Computed values

Q: What does PBEsol give for intermetallic NbW in Cmmm (remark: without LO-TO splitting)?
A: The highest-frequency Γ mode without LO–TO splitting is 235 1/cm.

Q: What does PBE give for wurtzite ZnO (strained +3.6% in shear between [0001] and [11-20]) (remark: without LO-TO splitting)?
A: The highest-frequency Γ mode without LO–TO splitting is 510 1/cm.
Experiment gives unstrained ZnO (P63mc) a highest zone-centre phonon of 551.7 cm⁻¹ (single crystal, 10 K, inelastic neutron scattering).

Q: What does PET-OMat-S (machine-learned potential) give for L10 NiCu in P4/mmm (remark: without LO-TO splitting)?
A: The highest-frequency Γ mode without LO–TO splitting is 281 1/cm.

Task: estimate the MACE-MPA-0 (machine-learned potential) result for intermetallic TiWCo₃Al₃ in R-3m (remark: without LO-TO splitting).
Answer: highest-frequency Γ mode without LO–TO splitting 394 1/cm